- rubidium sodium rhodium fluoride RbNa11Rh6F36 (space group P3, trigonal): r²SCAN shear modulus 18 GPa, Young's modulus of elasticity 45 GPa
- Al7Ag16GdB8O32 (space group I-4, tetragonal): r²SCAN shear modulus 35 GPa, Young's modulus of elasticity 98 GPa
- WNiB (space group P-62m): r²SCAN shear modulus 176 GPa, Young's modulus of elasticity 449 GPa
- lithium aluminum ditelluride (space group I-42d, tetragonal): r²SCAN shear modulus 15 GPa, Young's modulus of elasticity 38 GPa
- tetragonal thallium indium selenide (space group I4/mcm, tetragonal): r2SCAN+rVV10 shear modulus 16 GPa, Young's modulus of elasticity 42 GPa
- Cu3O4 (space group C2/m): r2SCAN+U shear modulus 35 GPa, Young's modulus of elasticity 95 GPa
- ordered RhCd0.125Zn0.875Sb (space group R-3m, rhombohedral): r2SCAN+rVV10 shear modulus 47 GPa, Young's modulus of elasticity 122 GPa
- Cu24Al7Sn intermetallic (space group Pm-3m, cubic): r²SCAN shear modulus 49 GPa, Young's modulus of elasticity 133 GPa
- ThCr2Si2-type Ru2BaAs2 (space group I4/mmm, tetragonal): r²SCAN shear modulus 42 GPa, Young's modulus of elasticity 108 GPa
- tetragonal barium carbodiimide: r2SCAN+rVV10 shear modulus 31 GPa, Young's modulus of elasticity 81 GPa
- ordered In0.2Al0.8N (space group Cmc21, orthorhombic): r²SCAN shear modulus 114 GPa, Young's modulus of elasticity 285 GPa
- Zn3SbTe2 (space group Cmc21): r2SCAN+rVV10 shear modulus 14 GPa, Young's modulus of elasticity 37 GPa
- KNa3Ba4B24Se4 (space group C2): r²SCAN shear modulus 45 GPa, Young's modulus of elasticity 111 GPa
- FeNi3 intermetallic (space group I4/mmm, tetragonal): r²SCAN shear modulus 98 GPa, Young's modulus of elasticity 253 GPa
- NdIrIn intermetallic (space group P-62m, hexagonal): r²SCAN shear modulus 36 GPa, Young's modulus of elasticity 98 GPa
- MnFe3Ga intermetallic (space group P21/m, monoclinic): r²SCAN shear modulus 57 GPa, Young's modulus of elasticity 149 GPa
- Ti9O2N8 (space group P-1, triclinic): r²SCAN shear modulus 163 GPa, Young's modulus of elasticity 402 GPa
- Cu2WO4 (space group P-1): r2SCAN+U+rVV10 shear modulus 28 GPa, Young's modulus of elasticity 74 GPa
- calcium bismuth iron oxide Ca3Bi2Fe2O9 (space group Cmc21, orthorhombic): r²SCAN shear modulus 16 GPa, Young's modulus of elasticity 41 GPa
- potassium scandium selenide KSc20Se30 (space group P2/m, monoclinic): r²SCAN shear modulus 15 GPa, Young's modulus of elasticity 36 GPa
- copper titanium vanadium sulfide CuTiVS4 (space group Pmma, orthorhombic): r²SCAN shear modulus 40 GPa, Young's modulus of elasticity 106 GPa
- Hf4CsO7N (space group C2/c, monoclinic): r²SCAN shear modulus 26 GPa, Young's modulus of elasticity 67 GPa
- zinc-blende boron monophosphide: r2SCAN+rVV10 shear modulus 174 GPa, Young's modulus of elasticity 390 GPa; vs measured: shear modulus = 136 GPa, Young's modulus = 362 GPa (polycrystal, nanoindentation)
- Nb5Ge3B (space group P63/mcm, hexagonal): r²SCAN shear modulus 120 GPa, Young's modulus of elasticity 301 GPa